Computed values

We ran r2SCAN on trigonal Al1 B1 Ba1 O4 (#159) and found that its bulk modulus is 120 GPa.
We ran r2SCAN on trigonal Ba1 Na1 O4 V1 (#156) and found that its calculated density is 4.26 g/cc, its E_hull (compound itself excluded from the hull) is 20 meV atom⁻¹ and its cohesive energy E_c is 5.55 eV/atom.
When K3Tl7Cl10 (Cm) is calculated with HSE06, the calculated bandgap is 3.68 eV.
We ran PBE on tetragonal Cs2 Cu2 Se4 Ti1 (#132) and found that its calculated density is 4.92 g/cc, its E_hull (compound itself excluded from the hull) is -50 meV atom⁻¹ and its cohesive energy E_c is 3.67 eV/atom.
We ran r2SCAN on monoclinic Be1 Pd2 Si1 (#4) and found that its cell volume per atom is 12.7 A^3/atom.
When monoclinic Bi3 Ni6 S5 (#8) is calculated with r²SCAN+rVV10, the net magnetization is 0.00 Bohr magnetons per atom.
When monoclinic Ga4 Mn1 O8 (#12) is calculated with r²SCAN+U, the calculated lowest direct bandgap is 2.20 eV.
We ran PBE0 on monoclinic F3 Li1 Mg1 (#12) and found that its calculated lowest direct bandgap is 9.84 eV, its calculated density is 2.69 g/cc and its E_hull (compound itself excluded from the hull) is 29 meV atom⁻¹.
We ran G0W0 with spin-orbit coupling on tetragonal Ga1 O6 Sb1 Sr2 (#87) and found that its calculated bandgap is 3.88 eV. In experiments on it, the band gap is 3.83 eV (B-site ordered tetragonal double perovskite, powder, 300 K, diffuse reflectance).
We ran r2SCAN on orthorhombic La5 O12 Re2 (#65) and found that its largest local moment is 0.11 Bohr magnetons, its magnetisation μ_0M is 0.04 T, its Fermi-level spin polarization magnitude is 100 % and its energy advantage of parallel spin alignment over the best alternative arrangement is 34 meV per magnetic atom.
When FeB-type TiSi is calculated with r2SCAN, the net magnetization is 0.00 Bohr magnetons per atom.
When hexagonal Hg2 Sm1 (#191) is calculated with r2SCAN, the E_f is -0.54 eV/atom.